At the RPBE level, PbRu4Si3 in R3 shows a volume of 15 Å³/atom.

According to BLYP, diamond (C) has a shear modulus (Hill average) of 487.1 GPa, a Young's modulus (Hill average) of 1032 GPa, an elastic constant C44 of 513.1 GPa, a transverse speed of sound in a polycrystal of 12.08 km/s and an elastic Debye temperature of 2159 K. When it is measured, the shear modulus is 532.23 GPa (cubic, 298 K, quasi-isotropic), the Young's modulus is 1140 GPa (diamond, approximate), the C44 is 577.4 GPa (cubic, 298 K), the transverse speed of sound is 12.35 km/s (295 K, Voigt-Reuss-Hill average of measured elastic constants) and the Debye temperature is 1860 K (diamond, 3-layer polytype, calorimetric, fitted where Cm = half of 3R).

According to DFT (PBE), S6SnSr2V in P-3m1 (under an applied pressure of 4.5 GPa) has a density of states within about 0.2 eV of the Fermi level of 0.301 states/eV per atom, a spin polarisation near the Fermi level of 90.35 % and a largest spin moment on one atom of 1.068 μB.

According to DFT (PBE), W3MoO12 in Pmm2 (+2.4% uniaxial strain along [010], other dimensions held) has a calculated smallest direct gap of 0.334 eV.

At the MACE-MPA-0 (machine-learned potential) level, ordered CuIn0.5Al0.5O2 in C2/m shows an energy of formation of -1.7 eV/atom.

At the r2SCAN meta-GGA level, LuTaYZr in Pmm2 ((001) in-plane biaxial strain of -0.75%) shows a lattice constant a of 3.229 Å, a lattice constant b of 5.108 Å, a lattice constant c of 5.934 Å, a density of 9.095 g/cm³, a mean distance to the nearest neighbour of 3.080 Å and a shortest distance from Y to its first shell of neighbours of 3.192 Å.

According to PET-OMat-S (machine-learned potential), CCo2Mn6N in P4/mmm has a lowest optical phonon at the zone centre (negative if imaginary) of 85.75 cm⁻¹.

According to SevenNet-0 (machine-learned potential), Bi2SrV in I4/mmm ((001) in-plane biaxial strain of -1.5%) has an energy relative to the unstrained cell of 3.111 meV/atom and a mean in-plane stress, positive in tension of -1.089 GPa.

According to DFT (PBE), Ga3AlN4 in P-43m (-1% uniaxial strain along [111]) (remark: without LO-TO splitting) has a top optical phonon of 684 cm-1.

At the r2SCAN meta-GGA level, Sr2Pt2Cd in Immm (+2.25% shear strain between [100] and [010]) shows a density of states within about 0.2 eV of the Fermi level of 0.421 states/eV per atom, an energy relative to the unstrained cell of 1.416 meV/atom and a shear stress of 0.815 GPa.

At the DFT-LDA level, a sheet of ordered In0.5Ga0.5Se0.5Te0.5 (remark: doubtful) shows an ionization energy of 5.1 eV.

According to DFT (PBE), O4SiTi in F-43m has a shear modulus (Hill average) of 25.74 GPa, a Young's modulus (Hill average) of 71.69 GPa, an elastic constant C11 of 133.8 GPa, an elastic constant C12 of 99.84 GPa and an elastic constant C44 of 34.04 GPa.

According to r2SCAN meta-GGA, ordered GaP0.25As0.75 in Amm2 ((001) in-plane biaxial strain of +3%, no out-of-plane cell relaxation) has a calculated band gap of 0.7 eV. Measurements on GaP0.25As0.75 (alloy, F-43m) find a band gap of 1.72 eV (film, photoluminescence).

At the r²SCAN+rVV10 level, Ga2Ge2Te5 in P-3m1 ((0001) in-plane biaxial strain of +2.4%, no out-of-plane cell relaxation) shows a mean in-plane stress, positive in tension of 2.402 GPa.

According to rVV10, GeBiIn3Te7 in P3m1 (remark: without LO-TO splitting) has a top optical phonon of 142 cm-1.

According to DFT (PBE), NbTa in Pm-3m (remark: without LO-TO splitting) has a top optical phonon of 192 cm-1.